Calculated properties

At the HSE06 level, TiNbRh$_6$In$_4$ (Fmmm) shows a calculated band gap of 0.00 eV.

According to PBEsol, ScAg2AsS4 (P2/m) (remark: doubtful: the gap is so narrow that the bands may be crossed or inverted) has a calculated band gap of 0.06 eV.

At the HSE06 level, CsMnRuO$_6$ (P$\bar{3}$1m) shows a calculated band gap of 0.00 eV.

According to M05-2X, InAl5SbAs5 (P3m1) has a calculated band gap of 3.51 eV.

At the AM05 level, zinc-blende SrO shows a calculated band gap of 2.60 eV. In the lab, SrO (Fm-3m) shows a band gap of 5.7 eV.

At the optB88-vdW level, MnSnSb2O8 (Cmmm) (remark: not the ground state) shows a calculated band gap of 0.00 eV.

According to DD-RSH-CAM, LiAlSe2 (I-42d) (-1.6% uniaxial strain along [100]) has a calculated band gap of 4.59 eV. As measured, unstrained LiAlSe2 (Pna21) has a band gap of 3.6 eV (powder, optical band gap).

At the HSEsol+SOC level, tetrabasic lead sulfate (Pb$_5$SO$_8$) (under biaxial strain of -2% in the (001) plane) shows a calculated band gap of 3.10 eV.

At the vdW-DF2 level, GaAl5N5Sb (P3m1) shows a calculated band gap of 0.00 eV.

At the HSE06 level, YAl2BP4 (Imm2) shows a calculated band gap of 0.00 eV.

At the PBEsol level, BaNbAs2 (P63/mmc) shows a calculated band gap of 0.00 eV.

According to r²SCAN, wurtzite-stannite Cu2CdGeS4 (Pmn21) (+1.6% uniaxial strain along [001], other dimensions held) has a calculated band gap of 0.74 eV. Experiment gives unstrained Cu2CdGeS4 (orthorhombic wurtzite-like, Pmn21) a band gap of 2.05 eV (quoted from earlier experiment).